SG4 run on hexagonal ZnS, sheared by +1.5% between the [0001] and [11̄00] axes (remark: without LO-TO splitting) finished: ω_max(Γ) = 336 cm⁻¹ [measured: unstrained ZnS (F-43m): highest zone-centre phonon = 277 cm⁻¹ (Raman scattering at room temperature)]
PBEsol run on NbIrZn [P6̄m2, #187] finished: bulk modulus B0 = 229 GPa
PBEsol run on CaMoSe₄ [I4₁/a, #88] finished: density = 4.708 g/cm³, mean nearest-neighbour distance = 2.439 angstrom, lattice constant a = 6.368 angstrom, unit-cell edge length c = 15.72 angstrom, average distance from the Se site to its first coordination shell = 2.321 angstrom
PBEsol run on Sc₂GaAlN₄ [I4̄, #82] finished: Debye temperature ΘD from the average sound velocity = 538.2 K
PBEsol run on Rh₃NiGa₂ [P3̄m1, #164] finished: bulk modulus B0 = 222 GPa
PBEsol run on Sc₄GaN₅ [Immm, #71] finished: calculated smallest direct gap = 0.731 eV
r²SCAN+rVV10 run on Ge₃Se₂S [P1̄, #2] finished: S–neighbour distance averaged over the 3 closest atoms = 2.421 angstrom
PBEsol run on LiH [R3m, #160], -3% (0001) biaxial strain finished: ΔE vs. the undeformed cell = 5.289 meV per atom, mean in-plane normal stress in the tension-positive convention = -3.742 GPa